When unstrained CuGaS2 (chalcopyrite, I-42d) is measured, the band gap is 2.43 eV (direct). B1WC predicts that chalcopyrite copper gallium sulfide (space group I-42d, tetragonal) (biaxial ε∥ = -3.6%, (110) plane) has a theoretical smallest direct gap of 2.201 eV.

revM06 gives tetragonal CHN a theoretical smallest direct gap of 10.74 eV.

HSE predicts that Cu2CdSiSe2Te2 (space group C2, monoclinic) has a theoretical smallest direct gap of 1.371 eV.

DSH predicts that Si2H4O2SSe (space group Pc, monoclinic) (in the unit cell of Ge2H4O2SSe) has a theoretical smallest direct gap of 5.747 eV.

When GaP (P63mc) is measured, the band gap is 2.19 eV (nanostructure, film, 10 K, photoluminescence excitation). DD-r²SCANH predicts that wurtzite gallium phosphide (space group P63mc, hexagonal) has a theoretical smallest direct gap of 2.221 eV.

r²SCAN predicts that NaC9H7O7 (space group P-1, triclinic) has a theoretical smallest direct gap of 3.602 eV.

Measurements on C22F14 (P21/c) find an optical gap of 1.78 eV (film, spectroscopic ellipsometry). HSE06+D3 gives perfluoropentacene (C22F14) (space group C2/m, monoclinic) (under 2 GPa) a theoretical smallest direct gap of 3.077 eV.

r²SCAN gives Cu2SiSe3 (space group Cc, monoclinic) (+4.5% biaxial strain parallel to (100), zero out-of-plane strain) a theoretical smallest direct gap of 0.333 eV.

HSE gives SnGeTe2 (space group R-3m, rhombohedral) a theoretical smallest direct gap of 0.300 eV.

GGA-PBEsol predicts that magnesium lead mercury sulfide (Mg2PbHg4S7) (space group R3m, rhombohedral) has a theoretical smallest direct gap of 0.242 eV.

HSE gives InBiSb2O8 (space group I-4) a theoretical smallest direct gap of 3.627 eV and a hole mass (harmonic mean over directions) of 1.707 m_e.

In the lab, unstrained ZrS3 (P21/m) shows a hole mass of 0.87 m_e (along b, nano-ARPES). In the lab, unstrained ZrS3 (ZrSe3 type, P21/m) shows a smallest direct gap of 2.57 eV (single crystal, E perpendicular to b, optical absorption). HSE06+D3 gives zirconium trisulfide (ZrS3) (space group Cmcm, orthorhombic) (ε_[001] = +0.5%, uniaxial) a theoretical smallest direct gap of 1.908 eV, a hole mass (harmonic mean over directions) of 0.903 m_e, an energy relative to the unstrained cell of 0.210 meV/atom and a uniaxial stress, positive in tension of 0.707 GPa.

HSE gives Ga5AlAs4Sb2 (space group P3m1, trigonal) (biaxial ε∥ = -1.2%, (0001) plane) a theoretical smallest direct gap of 0.487 eV.

HSE predicts that HgZnO2 (space group R-3m) (-2.4% biaxial strain in the (10-10) plane, other dimensions held) has a theoretical smallest direct gap of 2.706 eV, an energy relative to the unstrained cell of 18.22 meV/atom and a mean in-plane stress, positive in tension of -9.441 GPa.

evGW0@r²SCAN gives C4H4Br2 (space group P-1, triclinic) a theoretical smallest direct gap of 5.811 eV.

HSE gives Mg2Zn4Se5Te (space group Cm, monoclinic) (+2% biaxial strain parallel to (100), zero out-of-plane strain) a theoretical smallest direct gap of 1.970 eV, an energy relative to the unstrained cell of 7.291 meV/atom and a mean in-plane stress, positive in tension of 2.381 GPa.

r²SCAN predicts that Hf4Pt4TlInSb2 (space group I-4, tetragonal) has a theoretical smallest direct gap of 0.972 eV.

r²SCAN predicts that scandium indium aluminum nitride (Sc3InAlN5) (space group R3m, rhombohedral) (biaxial ε∥ = -0.75%, (10-10) plane) has a theoretical smallest direct gap of 2.019 eV.

HSEsol gives C2Cl2FNS (space group P212121) a theoretical smallest direct gap of 5.173 eV.

evGW@r²SCAN predicts that RbLiSiF6 (space group P312, trigonal) has a theoretical smallest direct gap of 12.88 eV.

rev-vdW-DF2 gives tetrafluoroethylene (C2F4) (space group P21/c, monoclinic) (under 4 GPa) a theoretical smallest direct gap of 5.104 eV.

PBE0 gives In2Ga2SSe5 (space group Cm, monoclinic) a theoretical smallest direct gap of 1.710 eV.

When C40H60N2O6 (P-1) is measured, the optical gap is 1.91 eV (film, optical absorption). LDA predicts that C40H60N2O6 (space group P-1, triclinic) has a theoretical smallest direct gap of 1.223 eV.

evGW0@r²SCAN predicts that BaGe3Te4 (space group Pm) has a theoretical smallest direct gap of 0.984 eV and a median energy of the optical transitions of 3.258 eV.